Computed values

Task: estimate the hybrid DFT (HSE06) result for trigonal Ti3HfSi2C6 (P3m1, trigonal) (uniaxial strain ε = +1.6% along [11-20]).
Answer: calculated smallest valence-to-conduction band gap at the same k-point 1.463 eV

Q: What does r²SCANh give for PtCuPS2 (Cmc21)?
A: The calculated smallest valence-to-conduction band gap at the same k-point is 1.201 eV.

Task: estimate the DFT (LDA) result for monoclinic Hg2Cs2Br2I3Cl (Pm, monoclinic) (uniaxial strain ε = -1.6% along [001]).
Answer: calculated smallest valence-to-conduction band gap at the same k-point 2.288 eV

Task: estimate the DFT (r2SCAN) result for orthorhombic cesium lead bromide (biaxially strained by -1.5% in the (010) plane).
Answer: calculated smallest valence-to-conduction band gap at the same k-point 3.340 eV

Q: What does evGW0@r²SCAN give for orthorhombic Mg2TiO4 (magnesium orthotitanate) (Imma, orthorhombic)?
A: The calculated smallest valence-to-conduction band gap at the same k-point is 7.072 eV.

Task: estimate the HSE06+D3(BJ) result for C13H10N4O5 (C2) (at 0.5 GPa).
Answer: calculated smallest valence-to-conduction band gap at the same k-point 2.901 eV

Task: estimate the PBE0 result for monoclinic Al2Se3 (aluminum selenide) (C2/c, monoclinic).
Answer: calculated smallest valence-to-conduction band gap at the same k-point 1.988 eV
In the lab, Al2Se3 (wurtzite, P63mc) shows a band gap of 3.1 eV (298 K).

Q: What does HSE06+D3 give for Pt3NiS8 (R-3m) (+0.8% biaxial strain in the (10-10) plane)?
A: The calculated smallest valence-to-conduction band gap at the same k-point is 1.166 eV, the strain energy is 0.692 meV per atom and the average in-plane stress (σ_xx + σ_yy)/2 (tensile > 0) is 0.830 GPa.

Task: estimate the mBJ result for Cs3NbO4 (Imm2).
Answer: calculated smallest valence-to-conduction band gap at the same k-point 5.700 eV

Q: What does hybrid DFT (HSE06) give for CaGe4O9 (C2) (-1% biaxial strain in the (010) plane)?
A: The calculated smallest valence-to-conduction band gap at the same k-point is 5.199 eV.

Task: estimate the hybrid DFT (HSE06) result for orthorhombic CdTiO3 (cadmium titanate) (Pnma, orthorhombic).
Answer: calculated smallest valence-to-conduction band gap at the same k-point 3.751 eV, arithmetic mean of the Voigt and Reuss shear moduli 101.1 GPa, aggregate Young's modulus Y (VRH) 262.1 GPa, ν_H 0.296, polycrystalline P-wave velocity 7.420 km s⁻¹ and S-wave velocity of the polycrystalline material 3.991 km s⁻¹
Measurements on it find a band gap of 2.8 eV (powder, diffuse reflectance), a shear modulus of 98 GPa (perovskite, isotropic aggregate value), a longitudinal speed of sound of 7.22 km/s (perovskite structure, polycrystal, bulk density 6.331 g/cm3) and a transverse speed of sound of 3.93 km/s (perovskite structure, polycrystal, bulk density 6.331 g/cm3).

Task: estimate the hybrid DFT (HSE06) result for SrAl2O4 (P21) (-1.5% biaxial strain in the (010) plane, other dimensions held).
Answer: calculated smallest valence-to-conduction band gap at the same k-point 6.209 eV and median optical transition energy 13.23 eV
In the lab, unstrained SrAl2O4 (P21) shows an optical gap of 6.5 eV (onset of fundamental absorption in VUV spectra).